Simulation summary

Cs₂CuAlBr₆ in No. 5 was studied in DFT (PBE), where its volumetric mass density equals 2.90 g/cm3, its decomposition energy ΔE_d (compound minus competing phases) equals 9 meV per atom and its crystal binding energy relative to isolated atoms equals 2.96 eV atom⁻¹.
Experimentally, LiAsO3 (C2/c) has a density of 3.66 g/cm³ (single crystal, pycnometry). Within DFT (r2SCAN), LiAsO3 in C2/c is found to have a volumetric mass density of 3.72 g/cm3, a decomposition energy ΔE_d (compound minus competing phases) of 27 meV per atom and a crystal binding energy relative to isolated atoms of 4.28 eV atom⁻¹.
Ba3FeO5 in I422 was studied in DFT (r2SCAN), where its V/N equals 17.4 Å³/atom.
TaWMo₂ in No. 225 was studied in DFT (PBE), where its heat of formation equals -0.14 eV atom⁻¹.
Lu₂CoIrO₆ in No. 14 was studied in r²SCAN+U, where its compression modulus equals 180 GPa.
Rb₂V₄O₉ in No. 5 was studied in DFT (r2SCAN), where its computed band gap equals 1.64 eV.
WMoBr₄Cl₂ in No. 12 was studied in r²SCAN+U+rVV10, where its largest local moment equals 2.09 μB, its magnetization equals 0.00 T and its E(lowest non-FM order) − E(FM) equals -170 meV per magnetic atom.
B1 TaC was studied in DFT (r2SCAN), where its contribution of carbon p states to the DOS at the Fermi energy equals 0.070 per eV per atom of any kind.
Within r²SCAN+rVV10, RbNa₂BO₃ in No. 59 is found to have a V/N of 18.3 Å³/atom.
As measured, YNbO4 (monoclinic fergusonite, C2/c) has a band gap of 4.55 eV (powder, UV-vis diffuse reflectance). Within r²SCAN+U, YNbO4 in Ima2 is found to have a computed smallest direct band-gap energy E_g,dir of 3.64 eV.
IrZnB in No. 43 was studied in DFT (PBE), where its heat of formation equals -0.14 eV atom⁻¹.
Li₃BiN₂ in No. 164 was studied in hybrid DFT (HSE06), where its computed smallest direct band-gap energy E_g,dir equals 1.11 eV.